{"formula": "NbTaC2", "sg": "P4/mmm", "xc": "SevenNet-l3i5 (machine-learned potential)", "volume [Å³ per atom]": 11}
{"formula": "Ba3In2O6", "sg": "No. 139", "case": "under biaxial strain of -2.4% in the (100) plane, other dimensions fixed", "xc": "DFT-LDA", "computed smallest direct gap [eV]": 1.486}
{"formula": "AlMoN2", "sg": "No. 164", "case": "at 3 GPa", "xc": "GGA-PBEsol", "computed band gap [eV]": 0.0}
{"formula": "YCd3", "sg": "Fm-3m", "xc": "DFT-LDA", "volume [Å³ per atom]": 21, "experiment": "volume = 25.45 Å³/atom (diffraction)"}
{"formula": "orthorhombic ZnSb", "sg": "Pbca", "case": "-1% uniaxial strain along [100]", "xc": "GGA-PBEsol", "volume [Å³ per atom]": 24, "experiment": "unstrained ZnSb (Pbca): volume = 24.41 Å³/atom (diffraction)"}
{"formula": "CuAlCr4S8", "sg": "No. 216", "case": "(001) in-plane biaxial strain of +1.5%", "xc": "GGA-PBEsol", "largest spin moment on one atom [μB]": 3.064, "experiment": "unstrained CuAlCr4S8 (F-43m): ordered moment = 2.2 μB (for Cr, 2 K, powder neutron diffraction)"}
{"formula": "BiSbSe3", "case": "2D form", "xc": "GGA-PBE", "remark": "doubtful", "hole mass (harmonic mean over directions) [m_e]": 0.617}
{"formula": "CdSnAl4O8", "sg": "No. 216", "case": "using the CdZnAl4O8 cell parameters", "xc": "GGA-PBE", "computed band gap [eV]": 1.2}
{"formula": "NiCuAl4", "sg": "No. 123", "xc": "PET-OMat-S (machine-learned potential)", "formation energy [eV per atom]": -0.2}
{"formula": "C15 CaPd2", "sg": "No. 227", "xc": "PET-MAD-S 1.6 (machine-learned potential)", "bulk modulus [GPa]": 100}
{"formula": "Si4GeC2Sn", "sg": "No. 6", "case": "(100) in-plane biaxial strain of +1.5%", "xc": "GFN1-xTB (tight binding)", "density of states within about 0.2 eV of the Fermi level [states/eV per atom]": 0.311, "energy relative to the unstrained cell [meV/atom]": 3.731, "mean in-plane stress, positive in tension [GPa]": 2.264}
{"formula": "Sn2SSe", "sg": "No. 38", "case": "(001) in-plane biaxial strain of -1.5%", "xc": "rev-vdW-DF2", "energy relative to the unstrained cell [meV/atom]": 4.820, "mean in-plane stress, positive in tension [GPa]": -2.012}
{"formula": "V2GeO4F2", "sg": "No. 62", "case": "under biaxial strain of +2% in the (100) plane, other dimensions fixed", "xc": "r2SCAN meta-GGA", "net magnetic moment [μB per atom]": 0.4}
{"formula": "monoclinic lithium metaborate", "case": "uniaxial [001] strain of -1.5%", "xc": "GGA-PBEsol", "energy relative to the unstrained cell [meV/atom]": 0.506, "uniaxial stress, positive in tension [GPa]": -0.613}
{"formula": "AgBiSbCl", "sg": "No. 160", "case": "at 1 GPa", "xc": "DFT-LDA", "mean electron effective mass [electron masses]": 0.24}
{"formula": "Ge3C", "sg": "No. 10", "case": "(001) in-plane biaxial strain of +1.2%", "xc": "DFT-LDA", "density of states within about 0.2 eV of the Fermi level [states/eV per atom]": 0.144}